Task: estimate the r2SCAN meta-GGA result for BeHfN2 (P3m1).
Answer: density 8.61 g/cm³, energy above competing phases 154 meV/atom and cohesive energy 6.38 eV/atom

Task: estimate the r2SCAN+rVV10 result for zinc aluminum sulfide (Fd3̄m, no. 227).
Answer: density 3.30 g/cm³, energy above competing phases -39 meV/atom and cohesive energy 4.29 eV/atom
As measured, ZnAl2S4 (Fd-3m) has a density of 3.3 g/cm³ (spinel).

Q: What does r2SCAN meta-GGA give for IrPTe (Pca21)?
A: The energy of formation is -0.58 eV per atom.

Q: What does r2SCAN+rVV10 give for ScSiTe₃ (R3̄, no. 148)?
A: The energy of formation is -0.81 eV per atom.

Task: estimate the DFT (PBEsol) result for half-Heusler FeTeZr.
Answer: density 8.40 g/cm³ and energy above competing phases 38 meV/atom

Q: What does r2SCAN meta-GGA give for LuBO3 (Cmcm)?
A: The bulk modulus is 187 GPa.

Q: What does r2SCAN meta-GGA give for CN₃Zr₄ (P3̄m1, no. 164)?
A: The shear modulus is 149 GPa and the Young's modulus is 371 GPa.

Task: estimate the vdW-DF-cx result for Sn2MoS2 (P-6m2).
Answer: volume 21.6 Å³ per atom

Q: What does the bands' velocities (r2SCAN, with PBEsol's spin-orbit correction) give for D023 hafnium trialuminide (I4/mmm, no. 139) (spin-orbit: if heavy)?
A: The plasma energy in r2SCAN is 4.59 eV.

Task: estimate the r2SCAN meta-GGA result for HfTi5O6 (P-62m).
Answer: bulk modulus 226 GPa

Task: estimate the HSE06 with spin-orbit coupling where it matters, averaged at 300 K result for Be₂HgTe₃ (Imm2, no. 44) (carriers: holes).
Answer: mean hole mass in HSE06 0.34 mₑ

Q: What does perturbation theory (r2SCAN) give for CdI (P6₃/mmc, no. 194) (temperature: 600, bands: hse06, carriers: holes, doping: 19)?
A: The electronic permittivity, as AMSET was given it is 5.2.

Q: What does HSE06 hybrid DFT give for AsO₃Sb (P2₁/c, no. 14)?
A: The calculated band gap is 4.33 eV.

Task: estimate the DFT (PBEsol) result for Nb₃Ru₂Tc₂Zn₂ (I4/mmm, no. 139).
Answer: net moment 0.00 μB per atom

Q: What does r2SCAN meta-GGA give for B-ditantalum pentoxide (C2/c, no. 15)?
A: The density is 8.75 g/cm³, the energy above competing phases is -112 meV/atom and the cohesive energy is 7.39 eV/atom.
In the lab, Ta2O5 (phase not stated) shows a density of 8.2 g/cm³ (given as specific gravity) and a cohesive energy of 7.16 eV per atom (atomization enthalpy at 298 K, from measured heats, thermochemical cycle).

Task: estimate the phonons at Γ and the response to a field (r2SCAN+rVV10) result for PdO2 (P-3m1) (temperature: 300, bands: hse06, carriers: holes, doping: 20).
Answer: static permittivity, as AMSET was given it 13.7 and polar phonon's effective energy 79 meV

Task: estimate the r2SCAN meta-GGA result for an Al₄C₃LuN(0001) slab (P3m1, no. 156) (remark: may be polar).
Answer: surface energy 1.66 J/m²

Q: What does r2SCAN0 give for C-type scandium sesquioxide?
A: The calculated least direct gap is 6.88 eV and the density is 3.89 g/cm³.
Measurements on it find a band gap of 6.3 eV and a density of 3.89 g/cm³ (D5_3).

Q: What does r2SCAN meta-GGA give for the (011) surface of Cs2WO3(SeO3) (Pnma)?
A: The surface energy is 0.23 J/m².

Q: What does r2SCAN meta-GGA give for Fe₃Ge₂Mn₃ (P6̄m2, no. 187)?
A: The net moment is 1.34 μB per atom.

Q: What does DD-r2SCANH give for AlFS (I4̄m2, no. 119)?
A: The calculated band gap is 5.03 eV.

Task: estimate the an optimally tuned hybrid (PBE-based, with a spin-orbit correction) result for Tl2Si2O5 (Pbcn).
Answer: calculated excess of the least direct gap over the band gap, by the optimally tuned hybrid 0.30 eV

Q: What does r2SCAN meta-GGA give for MgO₃Zn₂ (Imm2, no. 44)?
A: The density is 4.76 g/cm³, the energy above competing phases is 47 meV/atom and the cohesive energy is 4.23 eV/atom.

Q: What does r2SCAN meta-GGA give for Al₆Ba₇O₁₈Sr₂ (Pnnm, no. 58)?
A: The energy of formation is -3.18 eV per atom.